Computed values

| Formula | Symmetry | Theory | Result | observed |
|---|---|---|---|---|
| Ba2Cu2CoO2S2 | I4/mmm | DFT-r2SCAN | largest spin moment within a sphere 2.38 μB | ordered moment = 4.45 μB (for Co, powder neutron diffraction) |
| Ti3RhIr2 | Cmmm | DFT-r2SCAN | states at Fermi level with spin-orbit coupling 0.99 per eV per atom; cohesive energy with spin-orbit coupling 6.21 eV/atom | - |